First-principles data

| formula | symmetry | case | functional | remark | result | experiment |
|---|---|---|---|---|---|---|
| Au1 Ir1 Ti6 | Pm-3 | - | GGA-PBEsol | - | a 4.994 Å; D_calc 9.019 g/cm³; average distance from each atom to its closest neighbor 2.542 Å | - |
| Ga5 In3 Sb8 | Pm | uniaxial strain ε = -0.5% along [001] | GGA-PBE | - | a 7.828 Å; b-axis lattice constant 4.514 Å; c-axis lattice parameter 14.88 Å; D_calc 5.348 g/cm³; average distance from each atom to its closest neighbor 2.720 Å; minimum first-shell distance around Ga 2.664 Å | - |
| Co3 Ru3 Ta1 W1 | P4mm | -1.5% (001) biaxial strain | r²SCAN | - | a 3.686 Å; c-axis lattice parameter 7.546 Å; D_calc 13.69 g/cm³; average distance from each atom to its closest neighbor 2.576 Å; minimum first-shell distance around W 2.599 Å; largest W–ligand distance in the first coordination shell 2.696 Å | - |
| Ga5 In3 N8 | Pm | +1.5% (001) biaxial strain | GGA-PBEsol | - | a 5.459 Å; b-axis lattice constant 6.712 Å; c-axis lattice parameter 5.690 Å; D_calc 6.412 g/cm³; average distance from each atom to its closest neighbor 1.992 Å; minimum first-shell distance around In 2.120 Å | - |
| W3MoSe8 | Imm2 | -0.8% biaxial strain in the (010) plane | PBE+D3(BJ) | - | a 3.254 Å; b-axis lattice constant 25.62 Å; c-axis lattice parameter 5.637 Å; D_calc 9.039 g/cm³; average distance from each atom to its closest neighbor 2.529 Å; minimum first-shell distance around W 2.525 Å | - |
| Ca1 O6 Pb1 Ti2 | Pmm2 | uniaxial strain ε = -0.75% along [010] | GGA-PBEsol | - | a 3.743 Å; b-axis lattice constant 7.515 Å; c-axis lattice parameter 4.516 Å; D_calc 5.738 g/cm³; average distance from each atom to its closest neighbor 1.957 Å; minimum first-shell distance around O 1.754 Å | - |
| PNiSe3 | C2/m | at 4.5 GPa | rVV10 | - | a 6.123 Å; b-axis lattice constant 10.64 Å; c-axis lattice parameter 6.342 Å; D_calc 5.524 g/cm³; average distance from each atom to its closest neighbor 2.303 Å; mean distance between the phosphorus site and the 5 closest atoms 2.483 Å | PNiSe3 (C2/m): a = 6.13, b = 10.617, c = 6.868 Å (295 K, powder X-ray diffraction, on the paper's own axes) |
| Al1 In5 N4 P2 | Cm | uniaxial strain ε = +2.4% along [100] | GGA-PBE | - | a 14.13 Å; b-axis lattice constant 3.649 Å; c-axis lattice parameter 8.787 Å; D_calc 5.493 g/cm³; average distance from each atom to its closest neighbor 2.177 Å; minimum first-shell distance around Al 1.894 Å | - |
| enargite Cu3AsS4 | - | +1.5% (001) biaxial strain | GGA-PBE | - | a 7.576 Å; b-axis lattice constant 6.570 Å; c-axis lattice parameter 6.127 Å; D_calc 4.288 g/cm³; average distance from each atom to its closest neighbor 2.300 Å; minimum first-shell distance around As 2.300 Å | Cu3AsS4 (Pmn21): a = 7.399, b = 6.428, c = 6.145 Å (single crystal, 293 K, single-crystal XRD, on the paper's own axes); unstrained Cu3AsS4 (enargite, Pmn21): density 4.37 g/cm³ |
| Hf4TaC5 | R-3m | - | GGA-PBEsol | - | a 3.232 Å; c-axis lattice parameter 39.65 Å; D_calc 13.26 g/cm³; average distance from each atom to its closest neighbor 2.273 Å | - |
| Nb2 O6 Pb1 Sr1 | P4/mmm | - | GGA-PBE | - | a 4.068 Å; c-axis lattice parameter 8.170 Å; D_calc 7.083 g/cm³; average distance from each atom to its closest neighbor 2.198 Å; minimum first-shell distance around Pb 2.876 Å; largest Pb–ligand distance in the first coordination shell 2.922 Å | - |
| Mo1 S6 Se2 W3 | Imm2 | +1% (010) biaxial strain | PBE+D3(BJ) | - | a 3.216 Å; b-axis lattice constant 24.58 Å; c-axis lattice parameter 5.563 Å; D_calc 7.534 g/cm³; average distance from each atom to its closest neighbor 2.432 Å; minimum first-shell distance around S 2.406 Å | - |
| O6 Pb1 Ru2 Sr1 | I-42m | - | GGA-PBEsol | - | a 5.495 Å; c-axis lattice parameter 7.940 Å; D_calc 8.215 g/cm³; average distance from each atom to its closest neighbor 2.090 Å; minimum first-shell distance around O 1.981 Å; largest O–ligand distance in the first coordination shell 1.985 Å | - |
| As2 S6 Sn1 Tl2 | P-3 | uniaxial strain ε = +1.5% along [0001] | GGA-PBE | - | a 6.756 Å; c-axis lattice parameter 7.606 Å; D_calc 4.803 g/cm³; average distance from each atom to its closest neighbor 2.479 Å; minimum first-shell distance around Tl 3.208 Å; largest Tl–ligand distance in the first coordination shell 3.658 Å | unstrained As2 S6 Sn1 Tl2 (P-3): a = 6.706 Å (single crystal, 293 K, single-crystal X-ray diffraction); unstrained As2 S6 Sn1 Tl2 (erniggliite, P-3): density 5.24 g/cm³ (X-ray density) |
| C1 N1 Ti2 | P-3m1 | uniaxial strain ε = +0.75% along [0001] | GGA-PBE | - | a 2.986 Å; c-axis lattice parameter 5.179 Å; D_calc 5.056 g/cm³; average distance from each atom to its closest neighbor 2.150 Å; minimum first-shell distance around N 2.167 Å; largest N–ligand distance in the first coordination shell 2.167 Å | - |
| Ag1 W1 | Pm-3m | pressurized to 4 GPa | GGA-PBE | - | a 3.194 Å; D_calc 14.87 g/cm³; average distance from each atom to its closest neighbor 2.766 Å; minimum first-shell distance around W 2.766 Å; largest W–ligand distance in the first coordination shell 2.766 Å; change in cell volume -1.871 % | - |
| Al1 Ga1 In2 N4 | Pm | - | GGA-PBEsol | - | a 5.466 Å; b-axis lattice constant 3.328 Å; c-axis lattice parameter 5.763 Å; D_calc 6.057 g/cm³; average distance from each atom to its closest neighbor 1.964 Å; β angle of the conventional unit cell 90.04 degrees | - |
| In3 Sb1 | Pmm2 | -2.4% (100) biaxial strain | LDA | - | a 3.162 Å; b-axis lattice constant 5.229 Å; c-axis lattice parameter 5.933 Å; D_calc 7.891 g/cm³; average distance from each atom to its closest neighbor 3.140 Å; minimum first-shell distance around In 3.139 Å | - |
| Al8 Mo1 Ti3 | Imm2 | uniaxial strain ε = -2% along [100] | GGA-PBEsol | - | a 3.831 Å; b-axis lattice constant 3.951 Å; c-axis lattice parameter 24.21 Å; D_calc 4.127 g/cm³; average distance from each atom to its closest neighbor 2.676 Å; minimum first-shell distance around Al 2.627 Å | - |
| Be3Mn | Pm-3m | - | GGA-PBEsol | - | a 3.225 Å; D_calc 4.057 g/cm³; average distance from each atom to its closest neighbor 2.281 Å | - |
| Fe2 Pd1 Ru1 | P4/mmm | -1.6% (001) biaxial strain | GGA-PBE | doubtful | a 3.000 Å; c-axis lattice parameter 6.000 Å; D_calc 9.814 g/cm³; average distance from each atom to its closest neighbor 2.582 Å; minimum first-shell distance around Fe 2.565 Å; largest Fe–ligand distance in the first coordination shell 3.116 Å | - |
| WC-type tungsten mononitride | - | - | GGA-PBEsol | - | a 2.847 Å; c-axis lattice parameter 2.878 Å; D_calc 16.26 g/cm³; average distance from each atom to its closest neighbor 2.185 Å | a = 2.893, c = 2.826 Å (delta, hexagonal), density 15940 kg/m³ (hexagonal) |
| Cr1 F1 O4 Pb3 | I4/mcm | - | PBE+U | - | a 6.877 Å; c-axis lattice parameter 12.09 Å | - |
| BaSrZr2O6 | P4/mmm | -2% biaxial strain in the (001) plane | GGA-PBEsol | - | a 4.079 Å; c-axis lattice parameter 8.407 Å; D_calc 5.977 g/cm³; average distance from each atom to its closest neighbor 2.221 Å; minimum first-shell distance around Sr 2.884 Å; largest Sr–ligand distance in the first coordination shell 2.885 Å | - |